WC run on BaAlGe in P-6m2, substitutional tin impurity at the aluminum site, (0001) biaxial strain ε_∥ = +2.25% (ordered-cell indexing), 1 of 8 sublattice sites finished: density of states within about 0.4 eV of the Fermi level = 0.537 states/eV per atom
r2SCAN run on RhGe in Pnma, neutral rhodium on the germanium site, 32-atom host supercell finished: density of states within about 0.4 eV of the Fermi level = 0.478 states/eV per atom
PBEsol run on ZrTi3Si8 in Amm2, Ge substituting for Si (next to 4 Si and 4 Ti), 1 in 24 finished: density of states within about 0.4 eV of the Fermi level = 0.291 states/eV per atom
LDA run on Mn3Ge in P6_3/mmc finished: density of states within about 0.4 eV of the Fermi level = 1.289 states/eV per atom, spin polarisation near the Fermi level = 40.25 %, largest spin moment on one atom = 1.284 μB; vs experiment: ordered moment 2.5 μB (for Mn, roughly, at 100 K, by neutron diffraction, on a powder)